Formula  Space group  Theory  Remark  Calculated band gap [eV]  measured
Na₂IrCuH₆  P3̄m1, #164  DFT-HSE06  -  2.54  -
K₂Fe(HPO₄)(H₂PO₄)F₂  P2₁, #4  DFT-HSE06  -  4.22  -
Sc₄W₂Si₃C₃  C2/c, #15  DFT-HSE06  -  0.00  -
K₂MnHf₃S₈  R3m, #160  DFT-HSE06  -  1.81  -
Cs₂KTlO₃  C2/m, #12  r²SCAN+rVV10  -  2.05  -
Ti₈Al₄C₃O  P3̄m1, #164  DFT-r2SCAN  -  0.00  -
SrZnB₂O₅  C2, #5  GW (G0W0@r²SCAN)  -  6.70  -
YPt₈  I4/mmm, #139  DFT-r2SCAN  -  0.00  -
BiMnSnO₆  Pc, #7  DFT-HSE06  -  0.99  -
Li₂EuScF₈  I4̄, #82  DFT-HSE06  -  5.40  -
ZnV₂O₆  C2/c, #15  DFT-HSE06  -  3.62  ZnV2O6 (C2/m): band gap 2.09 eV (powder, diffuse reflectance)
Ba3Sn2Ge4  C2/m  DFT-r2SCAN  -  0.00  -
K₃PrY₂Te₆  C2/m, #12  DFT-HSE06  4f levels left out  1.93  -
Ag₃SeF₈  C222, #21  DFT-HSE06  -  0.00  -
RbNa2In3Br6  C2/m  DFT-HSE06  -  3.17  -
C₂H₇Cl₂MnNO₂  C2/c, #15  DFT-HSE06  -  5.31  -
C₈H₁₀CuN₆S₂  P1̄, #2  DFT-HSE06  -  3.38  -
La₂CoMnO₆  C2/m, #12  DFT-HSE06  -  2.30  -
GeIrTe  P2₁/c, #14  DFT-HSE06  -  1.32  -
BaGd₂Se₄  Pnma, #62  r²SCAN+rVV10  -  1.67  -
Cu₂MgSnTe₄  Pmn2₁, #31  DFT-HSE06  -  0.99  -
K2CeErSe4  P2/m  r²SCAN+rVV10  4f levels left out  0.85  -
Mg6NiFeO8  Pmmm  DFT-HSE06  -  3.24  -
InPa₂Se₆  C2/m, #12  DFT-HSE06  -  0.00  -
KBiP₄O₁₂  P2₁, #4  DFT-HSE06  -  6.63  -
Na₄Sc₃PaTe₈  R3̄m, #166  DFT-HSE06  -  0.00  -
Rb₂BaPa₂S₇  I4/mmm, #139  r²SCAN+rVV10  -  1.63  -
Sr5Ti2N6  P-1  DFT-HSE06  -  2.41  -
CuCrTaS₄  Imma, #74  DFT-HSE06  -  0.00  -
YMg₂Pd₉  R3̄m, #166  DFT-r2SCAN  -  0.00  -
La₂MgPd₃Si₄  P4̄m2, #115  DFT-r2SCAN  -  0.00  -
La2H4Po  R-3m  DFT-r2SCAN  -  1.84  -